Simulation summary

ScNbO4 (No. 65), +3% [010] uniaxial strain
functional: HSE06
theoretical E_g: 3.5 eV
measured: unstrained ScNbO4 (monoclinic wolframite-type, P2/c): band gap 4.8 eV (powder, UV-vis diffuse reflectance)

HfMoN2 (No. 187), ε_biax = +2.4% in the (11-20) plane, all other strains zero
functional: PBE
DOS within ~0.2 eV of E_F: 0.401 states/eV per atom
direction-averaged in-plane stress σ_ip (positive for tension): 16.01 GPa

Ta2VNbO10 (No. 38), at a pressure of 20 GPa
functional: PBE0
theoretical minimum vertical band gap: 4.058 eV

Ca4GeN4 (No. 14), (010) in-plane biaxial strain of -1.5%
functional: r2SCAN
cell length a: 9.094 angstrom
lattice constant b: 6.074 angstrom
unit cell dimension c: 10.94 angstrom
density: 3.544 g/cm3
average nearest-neighbor distance: 2.104 angstrom
minimum first-shell coordination distance d_min of N: 1.875 angstrom
measured: Ca4GeN4 (P21/c): a = 9.282, b = 6.043, c = 11.161 Å (on the paper's own axes)